DFT results

cubic perovskite strontium titanium oxide, under biaxial strain of +2.4% in the (110) plane; RPBE; total energy per atom referenced to zero strain: 14.40 meV per atom; average in-plane normal stress (+ tensile, − compressive): 7.341 GPa
rock salt magnesia; revPBE+D3(BJ); volume: 9.2 Å^3/atom; vs measured: volume = 9.34 Å³/atom (diffraction)
orthorhombic TaVO<sub>4</sub> (Pmn2<sub>1</sub>); GGA-PBEsol; formation energy per atom: -2.63 eV/atom
ZrMoN2 (P-3m1); LDA (VWN); electronic density of states near the Fermi level (within about 0.2 eV): 0.327 states/eV per atom
Zr<sub>2</sub>AlC MAX phase; GGA-PBE; volume: 17.4 Å^3/atom
Ba2AlTaO6 (P4/mmm), -1% biaxial strain in the (100) plane; GGA-PBEsol; volume: 12.6 Å^3/atom
wurtzite zinc telluride (P6<sub>3</sub>mc); GGA-PBE; cell parameter a: 4.360 Å; c-axis lattice parameter: 7.172 Å; density: 5.428 g/cm3; average nearest-neighbour interatomic distance: 2.675 Å; smallest separation between any zinc atom and another atom: 2.675 Å; vs measured: a = 4.31, c = 7.09 Å (hexagonal high-temperature form, high-temperature form, above 430 C); ZnTe (F-43m): density = 5.7 g/cm³ (300 K)
cubic perovskite barium titanium oxide, uniaxial strain ∥ [110]: -2.4%; r2SCAN meta-GGA (remark: doubtful: the result may have an error that comes from the set-up or the analysis); conduction-band effective mass: 0.63 m_0; vs measured: BaTiO3 (P4mm): electron mass = 6.5 m_e (n-type)
orthorhombic FeS (ferrous sulfide) (Cmme), using the FeSe cell parameters; rev-vdW-DF2; maximum local spin moment: 0.377 Bohr magnetons; vs measured: unstrained FeS (P-62c): ordered moment = 3.21 μB (for Fe)
ZrS<sub>2</sub> (zirconium(IV) sulfide), nanosheet, +1.5% uniaxial strain along the shortest lattice vector, other dimensions fixed; r2SCAN meta-GGA; electron affinity (EA): 5.20 eV
tetragonal SrMnF<sub>4</sub> (I4/mcm), using the CaMnF<sub>4</sub> cell parameters; r²SCAN+rVV10; maximum local spin moment: 4.182 Bohr magnetons
monoclinic Zr<sub>3</sub>NiSi<sub>4</sub> (Pm); PET-OMat-S (machine-learned potential); frequency of the lowest Γ-point optical mode (negative values denote imaginary frequencies): 104.5 cm^-1
trigonal NbMoSeSTe<sub>2</sub> (P3m1); rev-vdW-DF2; volume: 22.7 Å^3/atom
tetragonal PbBaZr<sub>2</sub>O<sub>6</sub> (P4/mmm), uniaxial strain ∥ [100]: -1%; GLLB-SC; calculated minimum direct band gap: 6.083 eV
Al4TiC4 (P-3m1), +1% uniaxial strain along [1-100]; GGA-PBE; ⟨ε<sub>⊥</sub>⟩: -0.259 %
orthorhombic TiWRu<sub>3</sub>Ni<sub>3</sub> (Pmm2), under biaxial strain of +1.5% in the (100) plane; GGA-PBEsol; calculated energy band gap: 0.00 eV
trigonal ordered Ge<sub>0.75</sub>Si<sub>0.25</sub> (P3m1), under biaxial strain of +0.75% in the (0001) plane; rev-vdW-DF2 (remark: doubtful: the gap is so narrow that the bands may be crossed or inverted); calculated minimum direct band gap: 0.050 eV
rhombohedral ordered AlP<sub>0.5</sub>As<sub>0.5</sub> (R3m); GFN1-xTB (tight binding); frequency of the lowest Γ-point optical mode (negative values denote imaginary frequencies): 66.81 cm^-1
trigonal ordered ZnS<sub>0.5</sub>Te<sub>0.5</sub> (P3m1), under 1.5 GPa; PET-OMat-S (machine-learned potential); volume: 24.1 Å^3/atom
rhombohedral AlGaO<sub>3</sub> (R-3); PBE0@PBE; calculated minimum direct band gap: 6.293 eV; vs measured: AlGaO3 (alloy, R-3c): band gap = 6.45 eV (film, XPS energy-loss onset)
beta-molybdenum disilicide (P6<sub>2</sub>22); PET-OMAD-S (machine-learned potential); volume: 13.2 Å^3/atom; vs measured: MoSi2 (I4/mmm): volume = 13.42 Å³/atom (diffraction)
rhombohedral AsRuO<sub>3</sub> (R3m), under biaxial strain of +0.8% in the (0001) plane; DFT-LDA; electronic density of states near the Fermi level (within about 0.2 eV): 0.603 states/eV per atom; total energy per atom referenced to zero strain: 0.985 meV per atom; average in-plane normal stress (+ tensile, − compressive): 1.673 GPa
orthorhombic FeCoNi<sub>2</sub> (Pmm2), uniaxial strain ∥ [001]: -0.5%; GGA-PBE; maximum first-shell bond length around nickel: 2.577 Å; ⟨ε<sub>⊥</sub>⟩: 0.146 %
AgCuCl2 (R-3m); GGA-PBEsol; frequency of the lowest Γ-point optical mode (negative values denote imaginary frequencies): -42.84 cm^-1
trigonal In<sub>2</sub>O<sub>3</sub> (indium sesquioxide) (P-3m1); vdW-DF-C09; G<sub>Hill</sub>: 38.43 GPa; VRH-averaged elastic modulus E: 106.4 GPa; second-order elastic constant C<sub>11</sub>: 264.3 GPa; second-order elastic constant C<sub>12</sub>: 165.4 GPa; second-order elastic constant C<sub>13</sub>: 121.3 GPa; vs measured: In2O3 (phase not stated): Young's modulus = 160.03 GPa (film, 298 K, crystallised by plasma bombardment at -800 V bias, on glass, 30 nm indentation depth, nanoindentation)
Ga₄TeSeS₂ (P3m1); PBE+D3(BJ) (remark: without LO-TO splitting); highest optical phonon frequency at Γ: 321 cm^-1
SnHfS<sub>2</sub>Se<sub>2</sub>, nanosheet; HSE06 hybrid DFT; E<sub>vac</sub> − E<sub>VBM</sub>: 6.29 eV
trigonal TaSi<sub>2</sub>C<sub>3</sub> (P3m1); GGA-PBE; electronic density of states near the Fermi level (within about 0.4 eV): 0.286 states/eV per atom
trigonal Hf<sub>2</sub>TiN<sub>3</sub> (P-3m1), under biaxial strain of +1.5% in the (0001) plane; GGA-PBE; electronic density of states near the Fermi level (within about 0.2 eV): 0.356 states/eV per atom; total energy per atom referenced to zero strain: 6.691 meV per atom; average in-plane normal stress (+ tensile, − compressive): 6.762 GPa
PbMg4Se5 (Imm2); MACE-MPA-0 (machine-learned potential); volume: 29.4 Å^3/atom
Mo4Se7Te (Pm); SevenNet-0+D3(BJ) (machine-learned potential); G<sub>Hill</sub>: 16.77 GPa; VRH-averaged elastic modulus E: 45.87 GPa; Poisson's ratio ν<sub>H</sub> in the Hill approximation: 0.367
NaGdO2 (I41/amd); r²SCAN0; magnetic moment: 1.75 μ_B/atom